## RbKH2I4 (space group I4)
DFT (r2SCAN) results
volume: 36.6 Å³/atom

## C16H28CuN2O2 (space group C2/c), -0.75% biaxial strain in the (100) plane
rVV10 results
volume: 8.5 Å³/atom
lab value: unstrained C16H28CuN2O2 (C2/c): volume 9.14 Å³/atom (173 K, diffraction)

## ordered Hf0.5Ti0.5MoO5 (space group P-1)
DFT-PBEsol results
elastic Debye temperature: 311.7 K

## LuNi2 Laves phase
MACE-MPA-0 (machine-learned potential) results
bulk modulus: 116 GPa